Computed values

When Al2InScO6 in R3 is calculated with MACE-MPA-0 (machine-learned potential), the enthalpy of formation is -2.9 eV per atom.
We ran DFT (LDA) on W3MoS8 in P-6m2 and found that its atomic volume is 17 Å³/atom.
We ran DFT-PBE on NbTiCa2O6 in P4/mmm and found that its enthalpy of formation is -3.0 eV per atom.
When Al3CoPt4 in P3m1 is calculated with DFT-PBE (remark: doubtful: it includes the strain energy of another functional's geometry), the enthalpy of formation is -0.5 eV per atom.
We ran DFT-r2SCAN on SbNiO3 in P4mm and found that its electronic density of states near the Fermi level (within about 0.2 eV) is 0.359 states/eV per atom.
We ran GFN1-xTB (tight binding) on WS2 in P6_3/mmc (+2.4% biaxial strain in the (0001) plane) and found that its energy relative to the unstrained structure is 13.94 meV/atom and its average in-plane stress (tensile positive) is 5.248 GPa.
In experiments on HfO2 (monoclinic, P21/c) at ambient pressure, the smallest direct gap is 5.61 eV (powder, 300 K, diffuse reflectance). We ran DFT-PBE on baddeleyite-type HfO2 (at 3 GPa) and found that its calculated Eg (direct) is 4.035 eV.
We ran DFT-PBE on a nanosheet of CdSiSeTe2 (-1% uniaxial strain in its plane, at right angles to a shortest lattice vector) and found that its energy relative to the unstrained structure is 0.201 meV/atom and its uniaxial membrane stress (negative in compression) is -0.412 N/m.
When AgW4 in I4/mmm is calculated with PET-OMat-S (machine-learned potential), the atomic volume is 17 Å³/atom.
When Ta6CN2 in P312 (+2.4% uniaxial strain along [0001]) is calculated with LAK, the electronic density of states near the Fermi level (within about 0.2 eV) is 0.279 states/eV per atom.
When BaSrZr2O6 in Amm2 (-3% biaxial strain in the (010) plane) is calculated with rigid-ion Morse (force field) (remark: doubtful), the atomic volume is 14 Å³/atom.
When ordered W0.5Mo0.5Te2 in P-6m2 is calculated with DFT (LDA) (remark: doubtful: it includes the strain energy of another functional's geometry), the enthalpy of formation is -0.1 eV per atom.
When ordered Ge0.125Si0.875C in P3m1 is calculated with DFT-r2SCAN, the mass density is 3.602 g/cc, the nearest-neighbor distance averaged over all atoms is 1.892 Å, the unit-cell parameter a is 3.096 Å, the cell length c is 20.29 Å and the ⟨d⟩ from the Ge site to its 4 NNs is 1.938 Å.
When Sn2ZrAu2Ca in R3m is calculated with SevenNet-l3i5 (machine-learned potential), the stiffness matrix element C44 is 19.58 GPa, the polycrystalline Poisson's ratio ν (Hill average) is 0.366, the speed of sound (longitudinal, polycrystalline) is 3.291 km/s, the transverse elastic wave velocity in the polycrystal is 1.510 km/s and the Debye temperature ΘD from the average sound velocity is 174.1 K.
When WTa7C6Si2 in Cm (+0.8% uniaxial strain along [001]) is calculated with DFT-PBE, the unit-cell parameter a is 9.774 Å, the lattice constant b is 4.438 Å, the cell length c is 10.44 Å, the mass density is 12.80 g/cc, the nearest-neighbor distance averaged over all atoms is 2.156 Å and the minimum distance from Si to its nearest neighbors is 2.139 Å.
We ran DFT-PBE on TiPbN2 in R-3m (at 2 GPa) and found that its atomic volume is 13 Å³/atom.